Simulation summary

Crystal & Space group & System & Functional & Remark & Result & observed \\
\hline
CNbSiTa & Pmm2 & - & DFT-PBEsol & - & average volume per atom 14.2 Å3/atom & - \\
VFe2Be & Fm-3m & on the lattice of VFe2Al & DFT (LDA) & - & calculated energy gap 0.00 eV & - \\
Bi$_3$Ga$_5$P$_2$ & Imm2 & under biaxial strain of -1.5% in the (100) plane & DFT-PBE & - & average volume per atom 27.2 Å3/atom & - \\
CoF$_6$Hf & Fm-3m & - & DFT (LDA) & - & spin polarization near the Fermi level -100 %; maximum local spin moment 2.668 μB & - \\
O$_8$Pb$_3$Si & C2/m & - & DFT-PBE & - & calculated energy gap 0.00 eV & - \\
Cl$_6$Cs$_2$Pt & Fm-3m & +0.75% uniaxial deformation along [001] & DFT-PBE & - & lowest q = 0 optical phonon frequency ν$_{opt}$ (minus sign if imaginary) 41.27 cm-1; one-third of the trace of the high-frequency dielectric tensor 2.912; long-wavelength index of refraction (isotropic average) 1.706; birefringence Δn (n$_e$ − n$_o$) 0.000 & Cl6Cs2Pt (Fm-3m): refractive index 1.757 (on a powder) \\
AuGaAlP3 & P3m1 & - & DFT-PBE & - & N(E) within ~0.2 eV of E$_F$ 0.337 states/eV per atom & - \\
hcp Sr & P6$_3$/mmc & - & WC & - & average volume per atom 47.9 Å3/atom & Sr (Fm-3m): volume 56.32 Å³/atom (diffraction) \\
Hf2Ta3C5 & R-3m & - & PET-MAD-S 1.6 (machine-learned potential) & - & heat of formation -0.90 eV/atom & - \\
AlGaP$_2$ & Ima2 & - & GFN1-xTB (tight binding) & - & average volume per atom 21.9 Å3/atom & - \\
Na$_2$Se & P6$_3$/mmc & under an applied pressure of 0.5 GPa & DFT-PBE & - & calculated energy gap 1.11 eV & - \\
RbFe2In9 & Cmmm & - & DFT-PBE & - & average volume per atom 25.1 Å3/atom & - \\
O$_4$SiSn & P2$_1$ & shear strain of +1.8% between the [100] and [010] directions & DFT-PBEsol & - & calculated energy gap 2.42 eV & - \\
Mn$_2$O$_6$Re & P4$_2$/mnm & - & PBE+U & - & average volume per atom 11.3 Å3/atom & - \\
diamond cubic Si & Fd-3m & - & DFT-PBEsol & - & Voigt-Reuss-Hill Poisson ratio ν$_{VRH}$ 0.230; H$_V$ (empirical estimate) 9.304 GPa; longitudinal wave velocity of the polycrystalline aggregate 8.701 km/s; shear sound speed (polycrystalline) 5.150 km/s; Debye temperature derived from elastic moduli 624.9 K & Poisson's ratio 0.23 (polycrystal), Vickers hardness 12 GPa, longitudinal speed of sound 8429 m/s, transverse speed of sound 5845 m/s (diamond, 298 K), Debye temperature 645 K (cubic, single crystal) \\
TaSbO5 & I4mm & - & WC & - & average electron effective mass 0.85 mₑ & - \\
tetragonal O$_2$Zr & - & - & hybrid DFT (HSE06) & - & calculated energy gap 5.73 eV & band gap 5.8 eV (tetragonal) \\
Mo$_2$NbTaW$_2$ & Amm2 & -2% uniaxial deformation along [010] & DFT-PBE & - & N(E) within ~0.2 eV of E$_F$ 0.475 states/eV per atom & - \\
Mo$_3$S$_8$W & Imm2 & under biaxial strain of +1.5% in the (010) plane, other dimensions fixed & PBE+D3(BJ) & - & hole effective mass m$_h$* harmonically averaged over directions 0.655 mₑ; energy difference ΔE with respect to the unstrained lattice 6.478 meV per atom; average in-plane normal stress (+ tensile, − compressive) 4.116 GPa & - \\
Al$_3$C$_5$Ta$_3$ & P6$_3$/mmc & - & DFT-PBEsol & - & heat of formation -0.31 eV/atom & - \\
diamond-cubic Ge & Fd-3m & - & DFT (LDA) & - & Hill-averaged shear modulus G$_H$ 55.02 GPa; polycrystalline Young's modulus (Hill) 131.8 GPa; elastic modulus C$_{11}$ 127.7 GPa; elastic modulus C$_{12}$ 45.14 GPa; elastic modulus C$_{44}$ 66.68 GPa & shear modulus 55.3 GPa, Young's modulus 141 GPa (orientation average), C11 129 GPa (single crystal, 300 K), C12 48.23 GPa (single crystal, 298 K), C44 67 GPa (diamond, single crystal) \\
C$_8$Si$_7$Sn & P3m1 & under biaxial strain of +1.6% in the (0001) plane & DFT (r2SCAN) & - & lattice parameter along the a axis 3.187 Å; lattice constant c 20.58 Å; density 3.772 g/cc; ⟨d$_{NN}$⟩ 1.900 Å; shortest C nearest-neighbour distance 1.850 Å; maximum distance from C to its first-shell neighbors 2.054 Å & - \\
Ag$_3$Pt & Pm-3m & - & DFT-PBE & - & N(E) within ~0.2 eV of E$_F$ 0.329 states/eV per atom; average Fermi velocity 8.660 10⁵ m/s & - \\
NbO$_{10}$TaV$_2$ & Pm & - & DFT (LDA) & - & average volume per atom 12.6 Å3/atom & - \\
CsI$_3$Mn & P6$_3$/mmc & under biaxial strain of +1% in the (0001) plane & DFT-PBE & - & average volume per atom 43.0 Å3/atom & unstrained CsI3Mn (P63/mmc): volume 40.42 Å³/atom (diffraction) \\
AgNiPdSn & P3m1 & - & DFT-PBEsol & - & average volume per atom 16.4 Å3/atom & - \\
Mo4SeS7 & Cm & +2.25% biaxial strain in the (001) plane, other dimensions held & GFN1-xTB (tight binding) & doubtful: it relaxed to a cell whose proportions differ from the given one's by over 8% & average electron effective mass 0.80 mₑ & - \\
half-Heusler AsCoZr & - & - & DFT (r2SCAN) & without LO-TO splitting & highest optical phonon frequency at Γ 253 cm-1 & - \\
Al$_2$N$_5$Sc$_2$Y & R-3m & - & DFT-PBEsol & - & one-third of the trace of the high-frequency dielectric tensor 9.020; long-wavelength index of refraction (isotropic average) 3.003; lowest q = 0 optical phonon frequency ν$_{opt}$ (minus sign if imaginary) 96.35 cm-1 & - \\
GaIMnS$_2$ & P2/m & - & DFT-PBEsol & - & maximum local spin moment 3.913 μB & - \\
InLi$_2$Tm & Fm-3m & lattice parameters set to TmAu$_2$In values & r2SCAN+rVV10 & - & N(E) within ~0.2 eV of E$_F$ 2.227 states/eV per atom; average Fermi velocity 0.866 10⁵ m/s; spin polarization near the Fermi level -88.22 %; maximum local spin moment 1.536 μB & - \\
6R-CaSi2 & R-3m & - & vdW-DF & - & average volume per atom 22.8 Å3/atom & CaSi2 (P-3m1): volume 22.25 Å³/atom (diffraction) \\